First-principles data

ScNaTe2 (R3m) | GGA-PBEsol (remark: doubtful) | low-frequency dielectric constant 16.6
monoclinic GaPS2Se2 (C2) | r²SCAN+D3(BJ) | low-frequency dielectric constant 8.7
monoclinic zinc tin oxide Zn$_{2}$Sn$_{3}$O$_{8}$ (C2/m, #12) | GGA-PBEsol | low-frequency dielectric constant 12.5
tetragonal barium magnesium fluoride Ba$_{2}$MgF$_{6}$ (I4/mmm, #139) | GGA-PBEsol | low-frequency dielectric constant 16.3
orthorhombic zinc metagermanate (Amm2, #38), +2.4% uniaxial strain along [010] | r²SCAN+D3(BJ)-ATM | low-frequency dielectric constant 6.6
KNaBa2Br6 (R3) | GGA-PBEsol | low-frequency dielectric constant 6.2
GaInO$_{3}$ II, +1.5% shear strain between [0001] and [11-20] | GGA-PBEsol | low-frequency dielectric constant 12.8
orthorhombic CdCu$_{2}$S$_{2}$Se$_{2}$Si (Fmm2, #42) | GGA-PBEsol (remark: doubtful) | low-frequency dielectric constant 11.8
cubic cesium rubidium magnesium chloride CsRbMg$_{2}$Cl$_{6}$ (Fm-3m, #225) | r²SCAN+D3(BJ)-ATM | low-frequency dielectric constant 8.0
Ti2CN4 (P-3m1) | GGA-PBEsol | low-frequency dielectric constant 29.6
monoclinic K$_{2}$SSe$_{3}$SnTh (Pm, #6) | GGA-PBEsol | low-frequency dielectric constant 18.9
rhombohedral potassium hexafluoroantimonate(V) (R-3, #148) | GGA-PBEsol (remark: doubtful: two programs disagree under PBEsol) | low-frequency dielectric constant 7.9
trigonal Hf$_{2}$N$_{2}$Se (P-3m1, #164) | GGA-PBEsol | low-frequency dielectric constant 23.6
rhombohedral beryllium cadmium zinc selenide Be$_{2}$CdZn$_{2}$Se$_{5}$ (R3m, #160) | r²SCAN | low-frequency dielectric constant 9.2
monoclinic potassium rubidium thallium oxide KRbTl$_{2}$O$_{2}$ (Cm, #8), -0.8% biaxial strain in the (010) plane | r²SCAN+D3(BJ) | low-frequency dielectric constant 9.4
monoclinic Cs$_{2}$Pd$_{2}$RbS$_{4}$Tl (Cm, #8), +2.25% shear strain between [001] and [010] | GGA-PBEsol (remark: doubtful) | low-frequency dielectric constant 15.1
chalcopyrite-type zinc silicon phosphide, at 10 GPa | r²SCAN | low-frequency dielectric constant 10.8; vs measured: ZnSiP2 (I-42d) at ambient pressure: static permittivity = 11.52 (average over crystal directions)
monoclinic rubidium silver thorium oxide Rb$_{2}$Ag$_{2}$ThO$_{4}$ (C2/m, #12) | r²SCAN+D4 | low-frequency dielectric constant 9.9
KAlO2 (P63/mmc) | r²SCAN+D3(BJ)-ATM | low-frequency dielectric constant 8.9
BaSrCa2O2Te2 (P3m1), +2.4% biaxial strain in the (0001) plane | GGA-PBEsol | low-frequency dielectric constant 14.9
orthorhombic potassium hafnium fluoride KHfF$_{5}$ (Immm, #71) | GGA-PBEsol | low-frequency dielectric constant 7.4
Cs2CaCd2S4 (C2/m) | r²SCAN | low-frequency dielectric constant 10.7
rhombohedral scandium potassium selenide ScKSe$_{2}$ (R3m, #160) | r²SCAN | low-frequency dielectric constant 12.6
tetragonal Br$_{4}$H$_{2}$KTl (I422, #97) | r²SCAN | low-frequency dielectric constant 15.0
monoclinic rubidium sodium zinc sulfide RbNaZnS$_{2}$ (C2/c, #15) | r²SCAN | low-frequency dielectric constant 9.4
rhombohedral AuBa$_{2}$ClO$_{2}$ (R-3m, #166) | GGA-PBEsol | low-frequency dielectric constant 9.2
WN2 (P-6m2), +2.4% biaxial strain in the (10-10) plane | r²SCAN | low-frequency dielectric constant 14.0
orthorhombic barium magnesium oxide BaMg$_{2}$O$_{3}$ (Immm, #71), at 4 GPa | r²SCAN | low-frequency dielectric constant 13.7
rhombohedral sodium rhodium selenide NaRhSe$_{2}$ (R-3m, #166) | GGA-PBEsol (remark: doubtful) | low-frequency dielectric constant 18.8
monoclinic BrCl$_{2}$HK$_{4}$ (P2/m, #10) | r²SCAN | low-frequency dielectric constant 7.0
MgAl2Se4 (I-42m), +1.5% biaxial strain in the (001) plane | DFT-LDA | low-frequency dielectric constant 8.4
tetragonal AuLa$_{2}$LiO$_{2}$Te$_{2}$ (P-4m2, #115) | r²SCAN | low-frequency dielectric constant 20.6